- alpha-PbO2 (Pbcn): SCAN+rVV10 volume 13.6 Å³ per atom [measured: volume 13.49 Å³/atom (diffraction)]
- tetragonal Li2MnCl4 (I-42m, tetragonal): GGA-PBEsol elastic constant C44 8.53 GPa, largest spin moment on one atom 4.332 μB, magnetocrystalline anisotropy (positive for an easy axis) -0.003 meV/atom, magnetocrystalline anisotropy per volume (positive for an easy axis) -0.018 MJ/m³, orbital moment of the most magnetic element 0.003 μB, Poisson's ratio (Hill average) 0.319
- tetragonal LaV2Si2C (P4/mmm, tetragonal): RPA@r²SCAN energy of formation -0.59 eV per atom
- NbIr3Al2 (P4/mmm): GGA-PBEsol elastic constant C33 403.7 GPa, elastic constant C44 162.5 GPa, Poisson's ratio (Hill average) 0.270, longitudinal speed of sound in a polycrystal 5.632 km/s, transverse speed of sound in a polycrystal 3.160 km/s, elastic Debye temperature 433.3 K
- tetragonal CdGeS2 (P4/mmm, tetragonal): GAM volume 21.8 Å³ per atom
- monoclinic Cu2ZnSiSSe3 (Cm, monoclinic): LMBJ mean electron mass 0.22 electron masses
- orthorhombic Nb4Mn3Fe (Pmmm, orthorhombic), -0.8% biaxial strain in the (010) plane: GGA-PBEsol volume 13.7 Å³ per atom
- monoclinic Ga2AlAsSe3 (Cm, monoclinic): SCAN+rVV10 mean electron mass 0.12 electron masses
- tetragonal CdTi2Mo (P4/mmm, tetragonal): GGA-PBEsol elastic Debye temperature 308.4 K
- orthorhombic Ti5Ni6Al (Immm, orthorhombic), on the lattice of Ti5Ru6Al: HSE density of states within about 0.4 eV of the Fermi level 0.522 states/eV per atom
- tetragonal CoNiCu3Al5 (P4mm, tetragonal): MS-B86bl net moment 0.07 μB per atom
- rhombohedral CoCuAl5 (R3m, rhombohedral): MVS density of states within about 0.2 eV of the Fermi level 0.346 states/eV per atom, spin polarisation near the Fermi level -29.77 %, largest spin moment on one atom 1.102 μB
- orthorhombic tridymite (SiO2) (C222_1, orthorhombic), +3.6% shear strain between [001] and [100]: PBEsol+D3 mean electron mass 0.64 electron masses [measured: SiO2 (amorphous): electron mass 0.5 m_e (film, tunnelling effective mass, thermally grown thin oxide, Fowler-Nordheim tunnelling)]
- cubic Hf2Pt6C (Fm-3m, cubic), on the lattice of Hf2Rh6C: GGA-PBEsol computed band gap 0.00 eV
- tetragonal CrPd2Ag (P4/mmm, tetragonal): PET-OMat-S (machine-learned potential) energy of formation 0.00 eV per atom
- trigonal Sn2GeSeTe2 (P3m1, trigonal): HSE volume 29.2 Å³ per atom
- tetragonal InAl4As4Sb (I-4m2, tetragonal), at 8 GPa: LAK (remark: doubtful) extinction coefficient at 193 nm 2.778
- SrGeF6 (R-3): GGA-PBEsol lattice constant a 5.513 Å, lattice constant c 14.61 Å, density 3.554 g/cm³, mean distance to the nearest neighbour 1.885 Å
- tetragonal GaSnBi (I4mm, tetragonal), +1% biaxial strain in the (100) plane: SCAN density of states within about 0.2 eV of the Fermi level 0.493 states/eV per atom, mean Fermi velocity 11.13 10⁵ m/s
- Mg4SSe2Te (Aem2): BLYP median energy of the optical transitions 5.710 eV, energy relative to the I-42m order 5.693 meV/atom
- rhombohedral CuGaSi2O6 (R3, rhombohedral), +2% biaxial strain in the (0001) plane: r²SCAN (remark: doubtful) hole mass (harmonic mean over directions) 4.314 m_e
- tetragonal Ca6SnSiO2 (P4/mmm, tetragonal): SevenNet-l3i5 (machine-learned potential) lowest optical phonon at the zone centre (negative if imaginary) 54.42 cm⁻¹
- monoclinic C6H6S6 (P2_1/c, monoclinic), at 3 GPa: r²SCAN+D3(BJ) volume 11.6 Å³ per atom [measured: C6H6S6 (P21/c) at ambient pressure: volume 13.81 Å³/atom (293 K, diffraction)]
- monoclinic Bi4Sb2S9 (Cm, monoclinic): r²SCAN+D3(BJ) volume 25.5 Å³ per atom